Computed values

MnO (I-4m2); DFT-PBEsol; largest on-site spin moment: 4.027 Bohr magnetons [measured: MnO (rocksalt with rhombohedral distortion below the Neel temperature, Fm-3m): ordered moment = 4.892 μB (for Mn)]
Ba3CrMnO6 (R-3c); DFT-r2SCAN; largest on-site spin moment: 4.090 Bohr magnetons
FeTe (Cmme); DFT-HSE06; largest on-site spin moment: 3.065 Bohr magnetons [measured: FeTe (P4/nmm): ordered moment = 2 μB (for Fe, approximate, slightly off-stoichiometric)]
KNaFeF4 (Amm2); DFT-PBEsol (remark: doubtful); largest on-site spin moment: 3.235 Bohr magnetons
VW2NbS8 (Pmm2); DFT (LDA) (remark: doubtful); largest on-site spin moment: 0.000 Bohr magnetons
Na2Li6MnO6 (P6_3cm); DFT-r2SCAN; largest on-site spin moment: 2.660 Bohr magnetons
LiLaCr2O6 (Pmc21); DFT-r2SCAN; largest on-site spin moment: 2.180 Bohr magnetons
perovskite CaMnO3 (Pnma), ↑↓↑↓ spin stacking of (001) planes; DFT-r2SCAN; largest on-site spin moment: 2.714 Bohr magnetons; energy relative to the FM-initialized state: -30.95 meV per Mn atom [measured: CaMnO3 (orthorhombic perovskite, Pnma): ordered moment = 2.75 μB (for Mn)]
rhodochrosite (MnCO3), -1% equibiaxial strain in (10-10); DFT-r2SCAN; largest on-site spin moment: 4.558 Bohr magnetons; strain energy: 1.071 meV atom⁻¹; mean in-plane stress (negative in compression): -1.819 GPa [measured: unstrained MnCO3 (calcite, R-3c): ordered moment = 5 μB (for Mn)]
MnNiP2S6 (C2); vdW-DF-C09; largest on-site spin moment: 4.217 Bohr magnetons
NiCl2 (P-3m1); DFT-r2SCAN; largest on-site spin moment: 1.561 Bohr magnetons [measured: NiCl2 (CdCl2 type, R-3m): ordered moment = 2.11 μB (for Ni)]
CaNi4O8 (R-3m), -2.4% equibiaxial strain in (0001); DFT (LDA); largest on-site spin moment: 1.152 Bohr magnetons
CsRb2Ni2F7 (I4/mmm); DFT-r2SCAN; largest on-site spin moment: 1.740 Bohr magnetons
Li4MnCo3O8 (P2/m); optB86b-vdW+U (remark: doubtful: the run may have ended in a false, metastable or unconverged electronic or spin state); largest on-site spin moment: 3.178 Bohr magnetons
VBi2CrO6 (C2/c); PBE+U; largest on-site spin moment: 2.940 Bohr magnetons
Li2FeGe2O6 (Fdd2); PBE+U; largest on-site spin moment: 3.720 Bohr magnetons
MnBi2Te4, sheet, +1% biaxial strain in its plane; DFT-PBE; largest on-site spin moment: 4.230 Bohr magnetons; strain energy: 1.263 meV atom⁻¹; mean in-plane stress (σxx + σyy)/2 (negative in compression): 0.918 N/m
RuCu2 (Fm-3m); DFT-PBEsol; largest on-site spin moment: 1.200 Bohr magnetons
Sr3BiCoO6 (R-3c); DFT-r2SCAN; largest on-site spin moment: 0.000 Bohr magnetons
LiFeAsO4 (Pnma), cell parameters taken from LiFePO4; DFT-PBEsol; largest on-site spin moment: 3.567 Bohr magnetons
LuVHg (Fmm2), -3% equibiaxial strain in (010); DFT-r2SCAN; largest on-site spin moment: 2.635 Bohr magnetons
filled skutterudite EuPt4Ge12; PBE+U; largest on-site spin moment: 6.720 Bohr magnetons
ScMn2O5 (Cmcm); PBE+U; largest on-site spin moment: 3.650 Bohr magnetons
Ag2MnVF7 (Imma); DFT-r2SCAN; largest on-site spin moment: 4.600 Bohr magnetons